Simulation summary

We ran r2SCANh on Zn₂GaPN₄ (space group I4̄) and found that its calculated band gap Eg is 3.72 eV. We ran HSE on NaYCl4 (space group P2/m) and found that its calculated band gap Eg is 5.50 eV. When SrFe₂F₆ (space group C2/c) is calculated with r2SCAN+U, the crystal density is 3.91 g/cm^3. When W₄MnFeB₄ (space group P4/m) is calculated with r2SCAN with spin-orbit coupling, self-consistent, the MCA constant K from self-consistent r2SCAN calculations is -1.80 MJ/m³ and the MCA energy per magnetic atom calculated self-consistently with r²SCAN is -0.592 meV. We ran r2SCAN+rVV10 on RbCaSb (space group P4/nmm) and found that its total magnetic moment per atom is 0.00 Bohr magnetons per atom. We ran r2SCAN+rVV10 on Cs₂Mn₃Te₄ (space group C222) and found that its calculated band gap Eg is 1.59 eV. When NaMnSeS (space group Pmmn) is calculated with r²SCAN, the highest magnetic moment on any atom is 3.67 μB, the volume magnetization μ0M is 0.00 T and the energy gain of the FM state over the most stable alternative spin configuration is -77 meV per magnetic atom. We ran r²SCAN on ReIr₃ (space group Pm3̄m) and found that its calculated band gap Eg is 0.00 eV. We ran GW (G₀W₀@r2SCAN) on defect chalcopyrite CdAl2Se4 (space group I-4) and found that its calculated band gap Eg is 3.71 eV. In experiments on it, the band gap is 3.08 eV (13 K, optical energy gap). When ScVFe₄Si₄ (space group Pmc2₁) is calculated with r²SCAN, the calculated band gap Eg is 0.00 eV. When SrCr(BO3)2 (space group R-3) is calculated with r2SCAN+rVV10, the E_form is -2.69 eV/atom. We ran r2SCAN+rVV10 on CsNaPbO₃ (space group C2/c) and found that its shear modulus G is 20 GPa and its modulus of elasticity is 53 GPa.